At the r²SCAN level, Y₂GaAs (No. 63) shows a cell volume per atom of 25 A^3/atom.

At the r²SCAN level, MgGe(BO₃)₂ (No. 148) shows a cell volume per atom of 9 A^3/atom.

At the HSE level, Hf₂Si (No. 140) shows a bulk modulus calculated with the HSE06 hybrid functional of 149 GPa, a shear modulus calculated with the HSE06 hybrid functional of 111 GPa and a HSE06 Young's modulus of 267 GPa.

According to r²SCAN, Ti₆InSb (No. 38) has a crystallographic density Dx of 6.05 g/cc, an E_hull (compound itself excluded from the hull) of 4 meV atom⁻¹, a cohesive energy Ec of 4.45 eV per atom and a total DOS at the Fermi energy of 0.59 per eV per atom.

According to r²SCAN+rVV10, Pb₂Ti₃O₈ (No. 12) has a formation energy from the elements of -2.8 eV per atom.

At the rev-vdW-DF2 level, Pt2TlBi (P-6m2) shows a formation energy from the elements of -0.2 eV per atom.

At the r²SCAN level, CdSb₂O₅ (No. 61) shows a B0 of 100 GPa.

According to GGA-PBEsol, the (210) surface of AuGa (Pnma) has a WF of 4.7 eV.

At the r²SCAN level, trirutile NiTa₂O₆ shows a cell volume per atom of 11 A^3/atom. Experimentally, it has a volume of 11.33 Å³/atom (diffraction).

At the r²SCAN level, V₂Rh₅Si (No. 55) shows a cell volume per atom of 13 A^3/atom.

At the r²SCAN level, the (10-10) surface of Hf2GaN (P63/mmc) shows a WF of 3.7 eV.

At the r²SCAN level, the (101) surface of Y4Ni3C5 (C2/m) (no spin) shows a surface energy per unit area of 1.5 J/m^2.

According to r²SCAN, chalcopyrite AgGaSe₂ (No. 122) has a calculated bandgap energy of 0.8 eV. As measured, it has a band gap of 1.83 eV.

According to r²SCAN, a (112̄0)-oriented surface of ZnAlAsS (No. 160) has an IP of 5.7 eV.

At the r²SCAN level, V₂GeN (No. 194) shows a B0 of 160 GPa.

At the r²SCAN level, CaNi₂O₄ (No. 63) shows a formation energy from the elements of -1.7 eV per atom.

At the r²SCAN+rVV10 level, Ca₂SnCl₆ (No. 162) shows a crystallographic density Dx of 2.70 g/cc, an E_hull (compound itself excluded from the hull) of 41 meV atom⁻¹ and a cohesive energy Ec of 3.99 eV per atom.

At the anisotropic Eliashberg theory in r²SCAN level, CaNiGeN (P4/nmm) shows an anisotropic Migdal–Eliashberg critical temperature Tc calculated with r²SCAN of 0.0 K.

According to HSE, LiCdFeF₆ (No. 163) (remark: the magnetic order is undecided) has a maximum atomic magnetic moment μ_max of 4.12 μB, a μ0M of 0.00 T and an energy by which FM order is favored over the best competing order of -1 meV per magnetic atom.

At the r²SCAN+U level, AlCrF6 (Fm-3m) shows a formation energy from the elements of -3.4 eV per atom.

According to r²SCAN+rVV10, a (101̄3)-oriented surface of InGeTe₃ (No. 162) has a surface energy per unit area of 0.2 J/m^2.

At the r²SCAN level, Mn₂Si (No. 194) shows a B0 of 153 GPa.

According to r²SCAN+rVV10, rocksalt LiCl has a B0 of 37 GPa. Experimentally, it has a bulk modulus of 29.53 GPa (rock salt, 295 K, isothermal, ultrasonic pulse).

According to a learned potential, Reuss's bound at 300 K, on a structure that the potential relaxed and DFT didn't, lakargiite (CaZrO₃) has a MLIP-predicted bulk modulus (Reuss average) at room temperature of 161.3 GPa. In the lab, it shows a bulk modulus of 154 GPa (high-pressure diffraction).